First-principles data

Crystal, Space group, Case, Method, Remark, Result, expt.
tetragonal germanium disulfide, I-42d, "ε_[001] = -3%, uniaxial", GGA-PBEsol, -, strain energy 0.916 meV per atom; uniaxial tensile stress (negative in compression) -0.391 GPa, -
In5GaN4Sb2, Pmm2, -, LDA, -, electronic density of states near the Fermi level (within about 0.4 eV) 0.162 states/eV per atom, -
triclinic Ag2As2AuK3, P1, -, PET-OMat-S (machine-learned potential), -, formation enthalpy -0.41 eV atom⁻¹, -
tetragonal ordered Na0.5Li0.5Sn2Cl5, I422, -, HSE06@PBE, -, computed smallest direct gap 3.695 eV, -
cubic palladium ditelluride, Pa-3, -, r²SCAN, -, longitudinal sound speed in the polycrystalline material 3.640 km s⁻¹; polycrystalline shear wave velocity 1.679 km s⁻¹; Debye characteristic temperature from elastic data 193.4 K, "PdTe2 (trigonal CdI2 type, P-3m1): Debye temperature 202 K (single crystal, calorimetric, thermal relaxation calorimetry)"
rhombohedral CoGe2NiSi2, R3m, under biaxial strain of +3% in the (0001) plane, r²SCAN, -, lattice strain Δd/d0 of the (0001) planes -2.118 %, -
orthorhombic dinickel silicide, Pnma, "ε_[010] = +1%, uniaxial", PET-OMat-S (machine-learned potential), -, strain energy 0.710 meV per atom; uniaxial tensile stress (negative in compression) 1.903 GPa, -
monoclinic lead manganese tungstate, P21/c, -, LC-ωPBE, not the ground state; doubtful, computed electronic band gap 7.36 eV, -
tetragonal CuDyGe2Ni, I-4m2, "ε_[100] = -4.5%, uniaxial", GGA-PBEsol, -, electronic density of states near the Fermi level (within about 0.2 eV) 1.819 states/eV per atom; DOS spin polarization near EF -73.13 %; maximum atom-resolved spin moment 4.659 μB; strain energy 10.49 meV per atom; uniaxial tensile stress (negative in compression) -5.385 GPa, -
monoclinic HfO5SeZr, Pm, -, rev-vdW-DF2, -, incompressibility 68 GPa, -
cubic F3KPb, Pm-3m, -, PBEsol+D3, -, V/N 21.2 Å³/atom, -
2H-NbSe2, P63/mmc, -, r2SCAN+D3(BJ), doubtful: a label or description may not fit the structure that was computed, volumetric mass density 6.230 g/cm³; c lattice constant 12.91 Å, "density 6.3 g/cm³ (hexagonal, 298 K), a = 3.442, c = 12.547 Å"
ScTi3Bi2P2, P-6m2, P3m1 order with 28% unlike pairs, PET-OMAD-S (machine-learned potential), -, incompressibility 98 GPa, -
TaSi5CGe5, P3m1, -, PET-OMAD-S (machine-learned potential), -, formation enthalpy 0.35 eV atom⁻¹, -
ScOF, R-3m, -, GGA-PBEsol, -, V/N 10.7 Å³/atom, ScOF (P21/c): volume 11.46 Å³/atom (diffraction)
LuOI, P4/nmm, -, r2SCAN+D3(BJ), -, elastic modulus C33 32.24 GPa; elastic modulus C44 11.25 GPa; ν_VRH 0.226, -